hybrid DFT (HSE06) run on CsNO2 in Imm2 finished: V/N = 25.9 Å³ per atom
r2SCAN+SOC run on CuAlSe2 (copper aluminum diselenide) in P3m1 finished: V/N = 21.9 Å³ per atom; vs experiment: CuAlSe2 (I-42d): volume 21.54 Å³/atom (diffraction)